| Crystal | Symmetry | System | Method | Result | lab value |
|---|---|---|---|---|---|
| CdZnSSe | #25 | +2.4% isotropic strain within the (001) plane | PBE0 | calculated energy gap 2.67 eV | Cd0.5Zn0.5S0.5Se0.5 (wurtzite, P63mc): band gap = 2.43 eV (film, 300 K, optical transmission) |
| Rb2AgZrOF5 | #107 | using the Rb2NaZrOF5 cell parameters | AM05 | calculated minimum vertical band gap 3.400 eV | - |
| KAsF6 (potassium hexafluoroarsenate(V)) | #148 | - | PBEsol | V/N 14.6 Å³ per atom | volume = 14.17 Å³/atom (291 K, diffraction) |
| BaSr2Hf3O9 | #123 | - | MACE-MPA-0+D3(BJ) (machine-learned potential) | bulk modulus B_0 168 GPa | - |
| Ca3Mg | #194 | - | PBEsol | ΔE_f -0.01 eV per atom | - |
| Sr2RhGaN | #123 | - | LDA | V/N 20.9 Å³ per atom | - |
| Sr2MgCd3In2Sn2 | #5 | - | PBEsol | ΔE_f -0.38 eV per atom | - |
| BaAgCuAs2 | #119 | using the BaMgCuAs2 cell parameters | r²SCAN+SOC | DOS within ~0.2 eV of E_F 0.529 states/eV per atom | - |